## Ge2O3 [#167]
r2SCAN results
volume: 16.9 Å³ per atom

## Ta3Sn [P4/nmm]
r2SCAN results
density: 14.43 g/cm³
cohesive energy: 6.73 eV/atom
states at Fermi level: 0.867 per eV per atom

## Ta3Co3GaSiAs [C222]
DD-r²SCANH with spin-orbit coupling results
calculated band gap: 1.35 eV

## Be3Co2 [#166]
r2SCAN results
volume: 8.7 Å³ per atom

## Ga5N7TiZn [#8], (100) facet
r2SCAN results
surface energy: 1.65 J/m²

## Ni4TaZn [#216]
r2SCAN results
density: 11.10 g/cm³
energy above competing phases: 101 meV/atom
cohesive energy: 4.89 eV/atom
states at Fermi level: 0.77 per eV per atom

## TiMoCo2Si2 [Pmn21]
r2SCAN results
shear modulus: 130 GPa
Young's modulus: 329 GPa

## CaMgS2 [#166]
r2SCAN results
shear modulus: 45 GPa
Young's modulus: 112 GPa

## CsCu12Ni4Sb2Si14Tb7 [#123]
r2SCAN results
energy above competing phases: 17 meV/atom
states at Fermi level: 0.36 per eV per atom

## O6Ti2W [#162]
r²SCAN+U results
shear modulus: 117 GPa
Young's modulus: 301 GPa

## LuO2Rb [#166]
PBEsol ΔSCF, scaled to measurement results
estimated energy of Ce³⁺'s lowest 4f-5d absorption: 2.19 eV

## Cu(NO3)2 [P-3]
r²SCAN+U+rVV10 results
density: 2.09 g/cm³
energy above competing phases: 53 meV/atom

## Al2CaMnPt6 [#139], (101) facet
r2SCAN results
work function: 3.81 eV

## WTe2 [Pmn21]
r²SCAN+rVV10 results
mean surface energy of the equilibrium shape: 0.37 J/m²
share of the equilibrium shape on its main form of face: 65 %
flatness of the equilibrium shape: 3.69
elongation of the equilibrium shape: 1.11
sphericity of the equilibrium shape: 0.69
formation energy of a 5 nm particle: -0.010 eV per atom

## AsIr2Ru2Si3 [#14], (100) facet
r2SCAN results
surface energy: 1.30 J/m²

## VMoC2 [R-3m]
r2SCAN results
volume: 9.6 Å³ per atom

## BiPdTe [#156]
vdW-DF-cx results
energy of formation: -0.29 eV per atom

## MnB2 [Pnma], (210) surface
r2SCAN results
work function: 4.06 eV
observed: MnB2 (P6/mmm): work function = 4.14 eV (thermionic constant term, thermionic emission)

## Y5ZrAl3Si6 [Imm2]
r2SCAN results
volume: 19.8 Å³ per atom

## Ir2Ru3V [#63], (001) facet
r2SCAN results
work function: 5.08 eV

## PoSe3Zn4 [#121], (001) facet
r2SCAN results
surface energy: 0.47 J/m²

## Fr3SbTe3 [R3m]
r²SCAN+D4 results
shear modulus: 6 GPa
Young's modulus: 16 GPa

## Ga7O28RhTi8 [#1]
HSE06 results
energy of formation: -2.47 eV per atom

## Sc5Se4Te4 [#12], (11-1) facet
r²SCAN+rVV10 results
surface energy: 0.57 J/m²